compound & symmetry & system & method & remark & result & lab value \\
\hline
cubic IrHfLiSi & F$\bar{4}$3m, No. 216 & - & RPA@r2SCAN & - & formation energy -0.8 eV atom⁻¹ & - \\
rhombohedral silver fulminate (AgNCO) & - & - & HSE & - & calculated VBM–CBM gap 4.2 eV & - \\
trigonal ordered Al$_{0.25}$Ga$_{0.75}$P & P3m1, No. 156 & shear strain of +3.6% between the [0001] and [1$\bar{1}$00] directions & GGA-PBEsol & - & strain-induced change in total energy 3.281 meV atom⁻¹; shear stress τ 1.443 GPa & - \\
triclinic CdZnMgSe$_3$ & P1, No. 1 & - & SOGGA & - & calculated smallest direct gap 1.369 eV & - \\
orthorhombic InAgLiCl$_3$ & Imm2, No. 44 & - & HSEsol & - & calculated VBM–CBM gap 3.4 eV & - \\
trigonal ordered Mg$_{0.25}$Cd$_{0.5}$Hg$_{0.25}$Te & P3m1, No. 156 & - & GGA-PBEsol & - & electron band mass 0.04 m0 & - \\
Cd4Mg3Se2Te5 & R3m & - & r²SCAN & - & mean atomic volume 33 Å3/atom & - \\
SrCdO2 & Pnma & - & LDA & - & harmonic average of the effective mass of holes over crystal directions 1.420 m0 & - \\
tetragonal AgAlTe$_2$ (silver aluminum ditelluride) & P$\bar{4}$m2, No. 115 & - & r²SCAN & - & second-order elastic constant C$_{13}$ 39.81 GPa; second-order elastic constant C$_{33}$ 65.20 GPa; second-order elastic constant C$_{44}$ 21.49 GPa; ν (Hill average) 0.342; aggregate compressional wave velocity V$_P$ 3.656 km s⁻¹; isotropic aggregate V$_S$ 1.790 km s⁻¹ & - \\
orthorhombic Mo$_7$Ti & Cmmm, No. 65 & - & EAM (force field) & - & incompressibility 233 GPa & - \\
rhombohedral La$_4$Ba$_2$SO$_7$ & R3m, No. 160 & biaxial ε$_∥$ = +1.5%, (0001) plane & HSE & - & calculated VBM–CBM gap 4.7 eV & - \\
Ca2CdSbBi & Cmc21 & - & GGA-PBEsol & - & softest optical mode frequency at q = 0 (negative if unstable) 38.54 cm-1 & - \\
orthorhombic AlCuNi & Cmcm, No. 63 & biaxial ε$_∥$ = +2.4%, (010) plane & r²SCAN & - & softest optical mode frequency at q = 0 (negative if unstable) 78.94 cm-1 & - \\
tetragonal CoNbTi$_4$ & P4/mmm, No. 123 & - & HSEsol & without LO-TO splitting & highest-frequency Γ mode without LO–TO splitting 312 cm-1 & - \\
rhombohedral ordered Cd$_{0.5}$Zn$_{0.5}$Se & R3m, No. 160 & biaxial ε$_∥$ = +2%, (0001) plane & GGA-PBEsol & - & strain-induced change in total energy 5.451 meV atom⁻¹; direction-averaged in-plane stress σ$_{ip}$ (positive for tension) 1.864 GPa & - \\
orthorhombic AuPtRhLu & Pmmm, No. 47 & - & r²SCAN & without LO-TO splitting & highest-frequency Γ mode without LO–TO splitting 170 cm-1 & - \\
tetragonal Co$_2$PtSc & P4/mmm, No. 123 & P = 10 GPa & r²SCAN & - & softest optical mode frequency at q = 0 (negative if unstable) 154.4 cm-1 & - \\
monoclinic ZrS$_3$ (zirconium trisulphide) & P2$_1$/m, No. 11 & biaxial ε$_∥$ = -1.2%, (001) plane & r2SCAN+rVV10 & - & calculated VBM–CBM gap 1.3 eV & unstrained ZrS3 (monoclinic, P21/m): optical gap 2.17 eV (single crystal, optical transmission) \\
Au2GeSSe2 & Imm2 & - & PET-MAD-S 1.6 (machine-learned potential) & - & shear modulus (VRH average) 10.32 GPa; Hill-averaged Young's modulus 28.84 GPa; ν (Hill average) 0.398; aggregate compressional wave velocity V$_P$ 2.827 km s⁻¹; isotropic aggregate V$_S$ 1.166 km s⁻¹; elastic-constant Debye temperature T$_D$ 136.3 K & - \\
TaWRu6 & P4/mmm & - & r²SCAN & - & calculated VBM–CBM gap 0.0 eV & - \\
Sc2GaN3 & I4/mmm & +1% biaxial strain in the (001) plane & HSE & - & a-axis length 3.165 Å; cell length c 13.04 Å; D$_{calc}$ 5.130 g/cm3; average distance from each atom to its closest neighbor 2.120 Å; d$_{min}$(Ga–first shell) 2.121 Å; longest Ga–X distance (X = first-shell neighbor) 2.238 Å & - \\
cubic Li$_7$P & Fm$\bar{3}$m, No. 225 & - & HSE & doubtful: it includes the strain energy of another functional's geometry & formation energy -0.1 eV atom⁻¹ & - \\
tetragonal TiHfN$_2$S & I4mm, No. 107 & biaxial ε$_∥$ = -0.5%, (001) plane & HSE & - & calculated smallest direct gap 1.738 eV & - \\
cubic Laves phase Co$_2$Nb & - & - & r²SCAN & - & mean atomic volume 12 Å3/atom & volume 12.95 Å³/atom (diffraction) \\
monoclinic Al$_3$InN$_3$As & Pm, No. 6 & - & r²SCAN & - & mean atomic volume 14 Å3/atom & - \\
orthorhombic MoVTi$_2$N$_2$ & Imm2, No. 44 & -2% [001] uniaxial strain & GGA-PBEsol & - & mean atomic volume 12 Å3/atom & - \\
tetragonal ZnBeSe$_2$ & I$\bar{4}$2d, No. 122 & - & DSH & - & calculated VBM–CBM gap 4.1 eV & - \\
trigonal Zn$_3$Mg$_3$S$_5$Se & P3m1, No. 156 & - & GGA-PBEsol & - & elastic-constant Debye temperature T$_D$ 317.8 K & - \\
trigonal AlNb$_3$CN & P$\bar{3}$m1, No. 164 & - & HISS & - & density of states within about 0.4 eV of the Fermi energy 0.321 states/eV per atom & - \\
cubic Ni$_5$Sc & F$\bar{4}$3m, No. 216 & - & MVS & - & density of states within about 0.2 eV of the Fermi energy 1.353 states/eV per atom & - \\
cubic CoAl (cobalt monoaluminide) & P2$_1$3, No. 198 & - & HSE & - & formation energy -0.2 eV atom⁻¹ & CoAl (Pm-3m): formation enthalpy -108 kJ/mol (give or take 0.03, by calorimetry, though another measurement gave -0.694 eV) \\
orthorhombic Ni$_5$Sb & Cmmm, No. 65 & - & HSE & - & mean atomic volume 12 Å3/atom & - \\